Computed values

Within HSE06, Ba<sub>3</sub>Sr<sub>2</sub>Ca [Cmmm] is found to have a mean density of states in a window of roughly ±0.4 eV centred on E<sub>F</sub> of 1.274 states/eV per atom.

A neutral Ir vacancy in Hf3Ir2Au3 [P-62m] (24-atom cell) was studied in r²SCAN+D3(BJ), where its mean density of states in a window of roughly ±0.4 eV centred on E<sub>F</sub> equals 0.515 states/eV per atom.

Within r²SCAN, a neutral Ru vacancy in La5Ru2Au [Fmmm] (32-atom cell) is found to have a mean density of states in a window of roughly ±0.4 eV centred on E<sub>F</sub> of 0.970 states/eV per atom.

Within BEEF-vdW, Mn substituting for Mo (8-fold site) in TaMo4 [I4/mmm] (1 in 20) is found to have a mean density of states in a window of roughly ±0.4 eV centred on E<sub>F</sub> of 0.592 states/eV per atom, a spin polarization around the Fermi energy of 15.40 %, a net spin magnetization integrated over the cell of 1.587 Bohr magnetons and a largest local magnetic moment (spin contribution) of 2.255 Bohr magnetons.

Within LDA, Ca<sub>2</sub>Pt<sub>3</sub>InAl<sub>4</sub> [P-4m2] is found to have a mean density of states in a window of roughly ±0.4 eV centred on E<sub>F</sub> of 0.477 states/eV per atom.

Within PBEsol, substitutional Ag on the Zn site in Ca<sub>3</sub>Mg<sub>7</sub>Zn<sub>2</sub> [R-3m] (1 in 8) is found to have a mean density of states in a window of roughly ±0.4 eV centred on E<sub>F</sub> of 0.600 states/eV per atom.

Experiment gives Co3PdN (Pm-3m) an ordered moment of 1.2 μB (film, for Co, magnetometry). antiperovskite Co<sub>3</sub>PdN was studied in r²SCAN, where its mean density of states in a window of roughly ±0.4 eV centred on E<sub>F</sub> equals 0.626 states/eV per atom, its spin polarization around the Fermi energy equals -75.56 % and its largest local magnetic moment (spin contribution) equals 1.793 Bohr magnetons.

Within HSE06, Co<sub>4</sub>InSe<sub>8</sub> [F-43m] is found to have a mean density of states in a window of roughly ±0.4 eV centred on E<sub>F</sub> of 0.313 states/eV per atom.

Within WC, Rh<sub>7</sub>Pt [Fm-3m] is found to have a mean density of states in a window of roughly ±0.4 eV centred on E<sub>F</sub> of 1.422 states/eV per atom.

Within PBEsol, substitutional Pb on the Si site (next to 4 Hf and 4 Si) in C49 HfSi<sub>2</sub> [Cmcm] (12.5% Pb) (remark: doubtful: the k-mesh, or the interpolation on it, may be too coarse) is found to have a mean density of states in a window of roughly ±0.4 eV centred on E<sub>F</sub> of 0.297 states/eV per atom.

Within SG4, a neutral Sb vacancy (site 2 of 3) in Y2ZnSb4 [P-4m2] (28-atom cell) is found to have a mean density of states in a window of roughly ±0.4 eV centred on E<sub>F</sub> of 0.358 states/eV per atom.

Ag6Zn6Sn [C2/m] was studied in PBEsol, where its mean density of states in a window of roughly ±0.4 eV centred on E<sub>F</sub> equals 0.268 states/eV per atom.